Computed values

Crystal & Symmetry & Case & lab value & Method & Remark & Result \\
\hline
Ba2NiWO6 & Fm-3m & - & band gap 3.2 eV (powder, UV-visible diffuse reflectance) & G0W0 from HSE06 & - & spin-conserving E$_{g}$^dir (G0W0/HSE06) 5.03 eV; exchange splitting of the conduction band minimum from G0W0 on top of HSE06 0.00 eV; G0W0 quasiparticle band gap with an HSE06 starting point 5.01 eV; exchange splitting of the valence band maximum from G0W0 on top of HSE06 0.00 eV \\
Bi$_{3}$In$_{2}$Se$_{7}$I & Pnma, #62 & - & - & HSE & - & calculated energy band gap 1.84 eV \\
NiGeP & P2$_{1}$/c, #14 & - & - & r²SCAN & - & K$_{0}$ 132 GPa \\
Fe$_{2}$Co & I4/mmm, #139 & (001) surface plane & - & r²SCAN & - & E$_{surf}$ 2.85 J m⁻² \\
LuMg$_{2}$Cr$_{3}$S$_{8}$ & R$\bar{3}$m, #166 & - & - & r²SCAN+DMFT at 600 K, paramagnetic & - & largest equal-time local moment along one axis in DMFT 3.28 μ_B; largest long-time local moment (z component, paramagnetic DMFT) 3.09 μ_B; DMFT band gap in the paramagnetic phase 1.52 eV \\
NaCl-type NdTe & - & spin-restricted & - & r²SCAN & - & shear elastic modulus 23.7 GPa; elastic modulus 63 GPa \\
Mg$_{2}$Cd$_{3}$TeS$_{4}$ & P1, #1 & - & - & r²SCAN & - & E$_{f}$ -1.06 eV/atom \\
PdAu3 & I4/mmm & (213) surface & - & r²SCAN & - & electron work function 5.14 eV \\
Ag2Ga2TeS3 & C2 & - & - & HSE & - & calculated smallest valence-to-conduction band separation at the same k-point 1.91 eV \\
AgInTe$_{2}$ & I$\bar{4}$2d, #122 & - & formation enthalpy -123 kJ/mol & r²SCAN & - & E$_{f}$ -0.38 eV/atom \\
Fe$_{8}$Co$_{2}$Ga & C2/m, #12 & (101) surface plane & - & r²SCAN & - & E$_{surf}$ 2.42 J m⁻² \\
Li$_{2}$SnF$_{6}$ & P$\bar{3}$1m, #162 & - & - & HSE & - & calculated smallest valence-to-conduction band separation at the same k-point 7.90 eV \\
fcc Ba & - & - & - & r²SCAN & - & net magnetization 0.00 μB per atom \\
SnVO$_{4}$ & I4$_{1}$md, #109 & - & - & r²SCAN & - & cell volume per atom 11.0 Å^3/atom \\
Ag$_{2}$CdSiSe$_{3}$S & P1, #1 & - & - & r²SCAN & the crystal is unstable & energy cost of selenium loss to the elemental solid 0.37 eV per Se atom \\
ZnGa$_{2}$GeN$_{4}$ & I$\bar{4}$2m, #121 & - & - & r²SCAN+rVV10 & - & shear elastic modulus 107 GPa; elastic modulus 273 GPa \\
MnGaGe & P4/nmm, #129 & (111) surface plane & - & r²SCAN & - & electron work function 4.31 eV \\
hollandite TiO$_{2}$ & I4/m, #87 & spin-restricted & TiO2 (anatase, I41/amd): smallest direct gap 3.5 eV & r²SCAN+U & - & calculated smallest valence-to-conduction band separation at the same k-point 3.20 eV \\
ZrNb7 & R-3m & (12-32) surface & - & r²SCAN & - & E$_{surf}$ 2.32 J m⁻² \\
Na$_{13}$Pb$_{2}$ & P$\bar{1}$, #2 & - & - & r²SCAN & - & E$_{f}$ -0.10 eV/atom \\
Na$_{2}$Sn(BO$_{3}$)$_{2}$ & R$\bar{3}$, #148 & - & - & HSE & - & calculated energy band gap 5.29 eV \\
NaCuO$_{2}$ & C2/m, #12 & permittivity: HSE06 & - & an optimally tuned hybrid (PBE-based, from HSE06's permittivity) & - & tuned short-range Hartree–Fock exchange fraction 19.4 %; spread of the WF selected for tuning 0.88 Å² \\
antiperovskite Sr3SbN & Pm-3m & - & - & AFQMC on the volume (with the RPA's size correction and r²SCAN's curve) & - & bulk modulus K calculated with AFQMC 51.6 GPa; equilibrium volume V$_{0}$ from auxiliary-field QMC 27.63 Å^3/atom \\
CaSeO$_{4}$ & Pnma, #62 & - & - & diffusion Monte Carlo on cohesion (with LDA's fixed nodes) & - & DMC cohesive energy 4.36 eV/atom \\
Ca$_{4}$ZrN$_{4}$ & P$\bar{1}$, #2 & - & - & HSE & - & calculated energy band gap 2.17 eV \\
NaB$_{3}$H$_{8}$ & Pmn2$_{1}$, #31 & - & - & r²SCAN+rVV10 & - & K$_{0}$ 19 GPa \\
Mo$_{2}$FeB$_{2}$ & P4/mbm, #127 & - & - & r²SCAN with spin-orbit coupling in second variation & - & orbital magnetic moment of the most magnetic atom (r2SCAN) 0.056 μ_B \\
ilmenite-type MnGeO$_{3}$ & R$\bar{3}$, #148 & - & - & HSE & - & net magnetization 0.00 μB per atom \\
CuZn$_{2}$AlSe$_{4}$ & I$\bar{4}$2m, #121 & - & - & the RPA on the bulk modulus (on r²SCAN's orbitals) & - & B$_{0}$ (RPA) 68.8 GPa \\
BaMgSn$_{2}$O$_{6}$ & P4/mmm, #123 & - & - & r²SCAN & - & cell volume per atom 13.3 Å^3/atom \\
Gd2S3-type Y2O3 & Pnma & - & Y2O3 (Ia-3): band gap 5.6 eV (approximate value) & HSE & - & calculated smallest valence-to-conduction band separation at the same k-point 4.27 eV \\
Cd$_{4}$BeTe$_{5}$ & I$\bar{4}$, #82 & light: lamp, lifetime: 1, gap: G0W0, bands: semilocal & - & G0W0 from r²SCAN, with r²SCAN's spin-orbit correction & - & calculated cell absorber E$_{g}$ 1.96 eV \\